Simulation summary

Ag3K2LiO8V2 (P-4), +1% biaxial strain in the (001) plane by evGW0@PBEsol -> calculated band gap 3.48 eV
double perovskite AlNbO6Sr2, +3% biaxial strain in the (001) plane by M06-2X -> calculated smallest direct gap 7.768 eV
Ca2CoRuSn4 (Amm2) by DFT-PBEsol -> volume 21.2 Å³ per atom
W2MnPtNi2 (P4mm) by DFT-PBEsol -> lattice constant a 2.651 Å, lattice constant c 11.23 Å, density 15.46 g/cm³, mean distance to the nearest neighbour 2.609 Å, shortest distance from Ni to its first shell of neighbours 2.592 Å, longest distance from Ni to its first shell of neighbours 2.663 Å
AlB2-type B2Mg (P6/mmm) by hybrid DFT (HSE06) (remark: doubtful: it includes the strain energy of another functional's geometry) -> energy of formation -0.13 eV per atom [observed: formation enthalpy = -51.5 kJ/mol (calorimetry)]
FeHf2Mn3 (R-3m), +0.75% biaxial strain in the (10-10) plane by DFT-PBEsol -> lattice constant c 12.22 Å, density 11.64 g/cm³, mean distance to the nearest neighbour 2.553 Å, shortest distance from Hf to its first shell of neighbours 2.815 Å, longest distance from Hf to its first shell of neighbours 3.021 Å, strain normal to the (10-10) plane -0.797 %
BeMn3Te4 (P-4m2), +2.25% uniaxial strain along [110], other dimensions held by hybrid DFT (HSE06) -> largest spin moment on one atom 4.482 μB
Cs2NaNF6 (Fm-3m) by hybrid DFT (HSE06) -> mean electron mass 1.42 electron masses
rock-salt InTe, +2% uniaxial strain along [110] by HSE03 -> calculated band gap 0.00 eV [observed: unstrained InTe (I4/mcm): band gap = 0.22 eV (polycrystal, optical absorption)]
Cu2Pt (P-3m1) by DFT (r2SCAN) -> energy of formation -0.12 eV per atom
Ta2Nb2MoP5 (P-6m2), -0.75% uniaxial strain along [11-20] by PET-OMat-S (machine-learned potential) -> energy relative to the unstrained cell 0.505 meV/atom, uniaxial stress, positive in tension -1.523 GPa
ReSTe (F-43m), +1% biaxial strain in the (111) plane by revM06 -> calculated band gap 1.72 eV
BMnW (P4/mbm) by hybrid DFT (HSE06) (remark: doubtful) -> shear modulus (Hill average) 142.1 GPa, Young's modulus (Hill average) 340.1 GPa, elastic constant C11 463.2 GPa, elastic constant C12 116.0 GPa, elastic constant C13 56.77 GPa, elastic constant C33 330.6 GPa
Co8Ti (I4/mmm), -0.8% uniaxial strain along [001] by DFT-PBEsol -> density of states within about 0.2 eV of the Fermi level 1.135 states/eV per atom, spin polarisation near the Fermi level -60.85 %, largest spin moment on one atom 1.377 μB, energy relative to the unstrained cell 0.421 meV/atom, uniaxial stress, positive in tension -1.350 GPa
FeNi5PdPt (P4/mmm) by EAM (force field) -> bulk modulus 166 GPa
In3Pt2 (P-3m1), -3% uniaxial strain along [0001] by vdW-DF3-opt2 -> density of states within about 0.2 eV of the Fermi level 0.255 states/eV per atom
Re2S7SeW2 (P3m1), at 2 GPa by r2SCAN+D3(BJ) -> lattice constant a 3.164 Å, lattice constant c 24.16 Å, density 8.274 g/cm³, mean distance to the nearest neighbour 2.401 Å, mean distance from the W site to its 6 nearest neighbours 2.402 Å
Hg2Mg5Se3Te4 (R3m) by DFT-PBEsol -> calculated band gap 0.41 eV
BiInS3 (R3m) by AFQMC -> cohesive energy 3.414 eV/atom
FeScSi (Pnma) by WC (remark: doubtful: it includes the strain energy of another functional's geometry) -> energy of formation -0.75 eV per atom
CInMo2 (P6_3/mmc) by DFT-PBEsol -> energy of formation -0.07 eV per atom
C7H4F2Se (P2_1/m) by rVV10 (remark: doubtful) -> hole mass (harmonic mean over directions) 5.713 m_e
GeSi3Sn4 (P3m1), +1.5% biaxial strain in the (0001) plane by hybrid DFT (HSE06) -> lattice constant a 4.324 Å, lattice constant c 13.85 Å, density 4.678 g/cm³, mean distance to the nearest neighbour 2.507 Å, shortest distance from Sn to its first shell of neighbours 2.633 Å, longest distance from Sn to its first shell of neighbours 2.848 Å
C17H22B10 (P-1), at 1 GPa by rVV10 (remark: doubtful) -> lattice constant a 6.568 Å, lattice constant c 12.23 Å, change in volume -5.987 % [observed: C17H22B10 (P-1): a = 6.971, b = 11.76, c = 12.98 Å (single crystal, 293 K, single-crystal X-ray diffraction, on the paper's own axes)]